First-principles data

| Formula | Symmetry | System | measured | Theory | Calculated direct band gap [eV] |
|---|---|---|---|---|---|
| InGaO3 | Cm, monoclinic | - | InGaO3 (β-Ga2O3 type, C2/m): band gap = 3.3 eV (approximate) | PBEsol | 1.451 |
| SnSi4C5 | P3m1, trigonal | -3% uniaxial strain along [1-100] | - | HSE06 | 3.079 |
| Ta2O5 | Pbam | - | Ta2O5 (Amm2): band gap = 4.0 eV (powder, diffuse reflectance) | PBE | 3.152 |
| CdGeNAs | P3m1, trigonal | - | - | r2SCAN | 0.324 |
| ScAl5N6 | R3, rhombohedral | - | - | r2SCAN | 4.511 |
| LaNbO4 | P-4m2 | at 12 GPa | LaNbO4 (monoclinic fergusonite, C2/c) at ambient pressure: band gap = 4.35 eV (powder, UV-vis diffuse reflectance) | GW (G₀W₀@PBE) | 2.768 |
| SnC | P63mc | - | - | HSE06@PBE | 1.596 |
| LiO | P-62m, hexagonal | - | LiO (P63/mmc): optical gap = 3.0 eV (powder, 295 K, UV/Vis diffuse reflectance) | PBE | 2.713 |
| WZ InP | - | - | InP (P63mc): band gap = 1.42 eV (nanostructure, 300 K, photoluminescence) | B3PW91 | 1.481 |
| rock-salt GaN | Fm-3m, cubic | - | GaN (2H, P63mc): band gap = 3.39 eV (direct) | SCAN | 3.307 |
| GeSnO3 | Amm2, orthorhombic | - | - | r²SCANh | 3.550 |
| cubic perovskite PbTiO3 | - | started as Pmmm | - | PBEsol | 1.585 |